Computed values

crystal, symmetry, system, functional, remark, result, experimental value
Ge2N2O, "Cm, no. 8", "sodium substitutional on germanium, 1 of 12 replaced", GGA-PBEsol, doubtful: it relaxed to a cell whose proportions differ from the given one's by over 8%, calculated largest energy gap near the Fermi level 1.845 eV; calculated energy separation between the highest filled and lowest empty states 0.200 eV, -
AlSCl, C2/m, -, HSE06+D3(BJ), -, calculated largest energy gap near the Fermi level 4.928 eV; calculated energy separation between the highest filled and lowest empty states 4.928 eV, -
RbNaPb2As2 (rubidium sodium lead arsenide), "P3m1, no. 156", "antimony substitutional on lead (site 2 of 2), 1 of 8 replaced", HLE16, -, calculated largest energy gap near the Fermi level 0.213 eV; calculated energy separation between the highest filled and lowest empty states 0.000 eV, -
Mg3Se2Te, "Cc, no. 9", "arsenic substitutional on tellurium, 1 of 8 replaced", HSE06 hybrid DFT, -, calculated largest energy gap near the Fermi level 1.738 eV; calculated energy separation between the highest filled and lowest empty states 1.261 eV; total spin magnetic moment of the cell 1 Bohr magnetons; maximum local spin moment 0.433 Bohr magnetons, -
SnGe2Si3N8, "R-3m, no. 166", "arsenic substitutional on nitrogen (next to 1 Ge and 3 Si), 1 of 16 replaced", GW (G0W0@HSE06), -, calculated largest energy gap near the Fermi level 1.612 eV; calculated energy separation between the highest filled and lowest empty states 1.612 eV, -
K2AlH5 (potassium aluminum hydride), "P4/mmm, no. 123", -, MGGAC, -, calculated largest energy gap near the Fermi level 3.286 eV; calculated energy separation between the highest filled and lowest empty states 3.286 eV, -
Al6PAs5, "C2, no. 5", "neutral arsenic vacancy (site 3 of 3), 48 atoms per supercell", DD-r2SCANH, doubtful, calculated largest energy gap near the Fermi level 0.931 eV, -
chalcopyrite CuBSe2, "I-42d, no. 122", "tantalum substitutional on copper, 1 of 8 replaced", DD-r2SCANH, -, calculated largest energy gap near the Fermi level 0.926 eV; calculated energy separation between the highest filled and lowest empty states 0.763 eV, -
A-type Y2O3, P-3m1, "H substituting for O (6-fold site), 5.56% H", GGA-PBEsol, doubtful: the cell isn't fully relaxed, calculated largest energy gap near the Fermi level 3.916 eV; calculated energy separation between the highest filled and lowest empty states 0.000 eV, "undoped Y2O3 (cubic, Ia-3): band gap = 5.6 eV"
Mn2GeI6, "P-31m, no. 162", "neutral manganese-on-iodine antisite defect, 27 atoms per supercell", DD-RSH-CAM, "not the ground state; doubtful: the step to a band edge, which was taken from another method's bands, may not hold here", calculated largest energy gap near the Fermi level 2.084 eV; calculated energy separation between the highest filled and lowest empty states 2.084 eV, -
Ga3AlBAs5, Imm2, -, r2SCAN meta-GGA, -, calculated largest energy gap near the Fermi level 0.831 eV; calculated energy separation between the highest filled and lowest empty states 0.831 eV, -
8H-zinc(II) sulfide, "P63mc, no. 186", "fluorine substitutional on sulfur (site 3 of 4), 12.5% F doping", SCAN+rVV10, -, calculated largest energy gap near the Fermi level 0.752 eV; calculated energy separation between the highest filled and lowest empty states 0.000 eV, "undoped ZnS (8H, P63mc): band gap = 3.83 eV"
Li2PdTeO6, "R3, no. 146", -, r2SCAN meta-GGA, -, calculated largest energy gap near the Fermi level 2.337 eV; calculated energy separation between the highest filled and lowest empty states 2.337 eV, -
rubidium hexafluorobismuthate, "R-3, no. 148", "neutral oxygen interstitial, 24 atoms per supercell", r2SCAN0, -, calculated largest energy gap near the Fermi level 4.985 eV; calculated energy separation between the highest filled and lowest empty states 4.985 eV, -
tantalum(V) oxide, "Cmmm, no. 65", -, DD-r2SCANH, -, calculated largest energy gap near the Fermi level 4.360 eV; calculated energy separation between the highest filled and lowest empty states 4.360 eV, "Ta2O5 (Amm2): band gap = 4.0 eV (powder, diffuse reflectance)"
Zn4S2SeTe, "P-4m2, no. 115", -, DFT-LDA, -, calculated largest energy gap near the Fermi level 0.834 eV; calculated energy separation between the highest filled and lowest empty states 0.834 eV, -
Pt3SeS5, -, "Al substituting for Pt (next to 6 S) in a sheet, 1 in 9", HSE06 hybrid DFT, -, calculated largest energy gap near the Fermi level 2.106 eV; calculated energy separation between the highest filled and lowest empty states 0.000 eV; total spin magnetic moment of the cell 1 Bohr magnetons; maximum local spin moment 0.182 Bohr magnetons, -
MgCd3Te4 (magnesium cadmium telluride), "Pmm2, no. 25", "iodine substitutional on tellurium (next to 4 Cd), 12.5% I doping", DFT-LDA, -, calculated largest energy gap near the Fermi level 0.723 eV; calculated energy separation between the highest filled and lowest empty states 0.000 eV, -
In3Ga3AlSb7, P1, "neutral Al-on-In antisite (site 1 of 3), 28-atom cell", HISS, -, calculated largest energy gap near the Fermi level 1.155 eV; calculated energy separation between the highest filled and lowest empty states 1.155 eV, -
V2CdCl6, C2/m, "Ti substituting for V, 1 in 6", HSE06 hybrid DFT, not the ground state, calculated largest energy gap near the Fermi level 2.412 eV; calculated energy separation between the highest filled and lowest empty states 2.412 eV; total spin magnetic moment of the cell 17 Bohr magnetons; maximum local spin moment 2.645 Bohr magnetons, -
ScInO3 (scandium indium oxide), "R3, no. 146", "hydrogen substitutional on oxygen (site 2 of 2), 1 of 24 replaced", HSE12s, doubtful: the cell isn't fully relaxed, calculated largest energy gap near the Fermi level 3.417 eV; calculated energy separation between the highest filled and lowest empty states 1.093 eV; total spin magnetic moment of the cell 1 Bohr magnetons; maximum local spin moment 0.176 Bohr magnetons, -
Sr2FeO3F, "I4mm, no. 107", -, GW (G0W0@r2SCAN), -, calculated largest energy gap near the Fermi level 3.477 eV; calculated energy separation between the highest filled and lowest empty states 3.477 eV, -
LaPtI, -, "S substituting for I in a sheet, 1 in 8", HSE06 hybrid DFT, -, calculated largest energy gap near the Fermi level 0.899 eV; calculated energy separation between the highest filled and lowest empty states 0.000 eV, -
Rb2MgFeH6 (rubidium magnesium iron hydride), "P-3m1, no. 164", -, HSE06 hybrid DFT, -, calculated largest energy gap near the Fermi level 3.719 eV; calculated energy separation between the highest filled and lowest empty states 3.719 eV, -